Lattice constant a: calculated and measured

LaTi2Al20 (Fd-3m). Calculations give 14.67 Å with PBE0, 14.78 Å with optB88-vdW, 14.6 Å with r2SCAN+D4, 14.75 Å with PBE, 14.64 Å with PBEsol, 14.52 Å with LDA, 14.62 Å with r2SCAN0 and 14.64 Å with r²SCAN. Experiment gives 14.771 Å (298 K, diffraction).

K2Mg(CO3)2 (R-3m). Calculations give 5.153 Å with HSE06, 5.112 Å with HSEsol, 5.154 Å with r²SCAN, 5.152 Å with PBEsol, 5.176 Å with revTPSS, 5.206 Å with PBE, 5.143 Å with LAK and 5.085 Å with LDA. Experiment gives 5.154 Å (single crystal, synchrotron single-crystal XRD) and 5.155 Å (298 K, synchrotron powder XRD).

Cs2GeCl6 (Fm-3m). Calculations give 10.16 Å with PBEsol, 9.84 Å with LDA and 10.32 Å with r²SCAN. Measurements give 10.21 Å (I1_1), 10.2 Å (cubic) and 10.23 Å (K2PtCl6 type).

Zr3Ir (I-42m). Calculations give 10.77 Å with r²SCAN. Experiment gives 10.788 Å (diffraction).

corundum-type Mn2O3 (R-3c). Calculations give 5.053 Å with r²SCAN and 4.999 Å with PBE. Measurements give 5.04 Å (corundum).

hexagonal Al4SiC4. Calculations give 3.269 Å with HSE06 and 3.274 Å with r²SCAN. In the lab it is 3.281 Å (hexagonal, XRD) and 3.281 Å (hexagonal wurtzite-type Al4SiC4, single crystal, XRD and TEM).

cubic perovskite BaMoO3 (Pm-3m). Calculations give 4.065 Å with PBE, 4.011 Å with PBEsol and 4.039 Å with r²SCAN. Measurements give 4.04 Å (perovskite type), 4.04 Å (cubic perovskite) and 4.041 Å (cubic perovskite, 300 K, powder XRD).

Cr3Si-type V3As. Calculations give 4.704 Å with r²SCAN, 4.733 Å with PBE and 4.676 Å with PBEsol. Measurements give 4.75 Å (A15), 4.743 Å (A15) and 4.74 Å (Cr3Si type).

double perovskite Ba2NiOsO6. Calculations give 7.976 Å with PBEsol and 8.035 Å with r²SCAN. In the lab it is 8.043 Å (295 K, synchrotron X-ray powder diffraction) and 8.03 Å (4 K, neutron powder diffraction).

87R-SiC. Calculations give 3.074 Å with HSE06. In the lab it is 3.073 Å (87R), 3.08 Å (87R) and 3.079 Å (84R).

BaAuSb (P63/mmc). Calculations give 4.8 Å with r²SCAN and 4.745 Å with PBEsol. Experiment gives 4.746 Å (diffraction), 4.75 Å (synchrotron powder X-ray diffraction) and 4.746 Å (293 K, diffraction).

Rh3InPbS2 (R-3m). Calculations give 5.688 Å with r²SCAN. Experiment gives 5.62 Å (hexagonal).

half-Heusler TbNiSb (F-43m). Calculations give 6.387 Å with PBE and 6.269 Å with PBEsol. Experiment gives 6.327 Å (diffraction).

half-Heusler LuNiBi. Calculations give 6.31 Å with PBEsol, 6.42 Å with PBE and 6.361 Å with r²SCAN. In the lab it is 6.335 Å (polycrystal, powder X-ray diffraction) and 6.34 Å (half-Heusler (MgAgAs type), single crystal, X-ray diffraction).

AuB2 (P6/mmm). Calculations give 2.995 Å with r²SCAN. In the lab it is 3.14 Å (diffraction).

ErNi4In (F-43m). Calculations give 6.921 Å with PBEsol. Experiment gives 6.996 Å (MgCu4Sn type).